DFT results

PET-MAD-S 1.6+D3(BJ) (machine-learned potential) gives CdBr2 in P6_3mc a cell volume per atom of 28.7 A^3/atom.
PET-OMat-S (machine-learned potential) gives In2NAs in R3m (under biaxial strain of -3% in the (0001) plane) a cell volume per atom of 21.4 A^3/atom.
revTPSS gives t-HfO2 a cell volume per atom of 11.0 A^3/atom. In the lab, HfO2 (P21/c) shows a volume of 11.53 Å³/atom (diffraction).
GFN1-xTB (tight binding) predicts that W in Fm-3m has a cell volume per atom of 16.9 A^3/atom. Measurements on W (Im-3m) find a volume of 15.85 Å³/atom (298 K, diffraction).
r2SCAN predicts that ZrHfSe4 in Cmmm has a cell volume per atom of 26.3 A^3/atom.
PET-MAD-S 1.6 (machine-learned potential) predicts that NbWSi4 in C2/m has a cell volume per atom of 13.9 A^3/atom.
r2SCAN predicts that In2PAs in P-4m2 has a cell volume per atom of 27.1 A^3/atom.
r2SCAN gives MoNiSr2O6 in I4/m a cell volume per atom of 12.2 A^3/atom. Experiment gives it a volume of 12.16 Å³/atom (diffraction).
PBE+U predicts that Ir2Gd2O5S2 in I4/mmm has a cell volume per atom of 16.2 A^3/atom.
PBE gives Sc2YLaO6 in P4/mmm a cell volume per atom of 13.2 A^3/atom.
PBEsol predicts that delafossite CuTaN2 in R-3m (-1.2% biaxial strain in the (0001) plane) has a cell volume per atom of 12.0 A^3/atom. Measurements on unstrained CuTaN2 (R-3m) find a volume of 12.38 Å³/atom (293 K, diffraction).
PET-OMAD-S (machine-learned potential) predicts that Ge5Si7 in P3m1 (uniaxial strain ε = +2% along [1-100]) has a cell volume per atom of 21.3 A^3/atom.
PBE predicts that rock-salt HfC in Fm-3m has a cell volume per atom of 12.6 A^3/atom.
LDA gives fcc Ti a cell volume per atom of 16.0 A^3/atom. As measured, Ti (P63/mmc) has a volume of 17.64 Å³/atom (diffraction).
LDA gives β-tridymite SiO2 in P63/mmc (-3% uniaxial strain along [1-100]) a cell volume per atom of 16.7 A^3/atom. In the lab, unstrained SiO2 (P63/mmc) shows a volume of 15.23 Å³/atom (diffraction).
PBE predicts that SnCaCs2Br6 in P4/mmm has a cell volume per atom of 39.9 A^3/atom.
PBE predicts that GeSc2Te4 in I-4m2 has a cell volume per atom of 29.2 A^3/atom.
PET-OMAD-S (machine-learned potential) predicts that 10H-SiC in P3m1 has a cell volume per atom of 10.3 A^3/atom. Experimentally, SiC (P3m1) has a volume of 10.34 Å³/atom (diffraction).
PBE predicts that ScRbPBr in R3m has a cell volume per atom of 28.7 A^3/atom.
PBEsol gives Ge2Si in I-4m2 (under biaxial strain of +1% in the (110) plane) a cell volume per atom of 22.2 A^3/atom.
rVV10 gives CdPbSe2 in P4/mmm a cell volume per atom of 27.6 A^3/atom.
PBE gives Cu2MgS2Se in P3m1 (2 GPa) a cell volume per atom of 20.0 A^3/atom.
r2SCAN predicts that CoNb in Pm-3m has a cell volume per atom of 14.8 A^3/atom.
PBEsol gives MoP in P63/mmc (started as wurtzite) a cell volume per atom of 17.3 A^3/atom. Experiment gives MoP (P-6m2) a volume of 14.35 Å³/atom (diffraction).
vdW-DF-C09 gives La2Ba2CuO6 in I4/mmm a cell volume per atom of 16.6 A^3/atom.
PET-OMat-S (machine-learned potential) gives In2ScAlN4 in Cm (-1% uniaxial strain along [100]) a cell volume per atom of 14.2 A^3/atom.
PET-OMat-S (machine-learned potential) predicts that In2Ba2O5 in Ima2 (uniaxial strain ε = +2% along [100]) has a cell volume per atom of 17.8 A^3/atom. In the lab, unstrained In2Ba2O5 (Ima2) shows a volume of 16.97 Å³/atom (diffraction).
MACE-MPA-0 (machine-learned potential) predicts that Ti2SrBaO6 in Fm-3m has a cell volume per atom of 12.7 A^3/atom.
PBEsol predicts that gahnite (Al2ZnO4) has a cell volume per atom of 9.5 A^3/atom. Measurements on it find a volume of 9.46 Å³/atom (diffraction).
PBEsol+D3 predicts that MgB2Br8 in P-3m1 has a cell volume per atom of 28.7 A^3/atom.
PBE gives ZrMoC2 in P6_3mc (6 GPa) a cell volume per atom of 13.7 A^3/atom.
PBEsol predicts that CaInAlO4 in R3m has a cell volume per atom of 12.6 A^3/atom.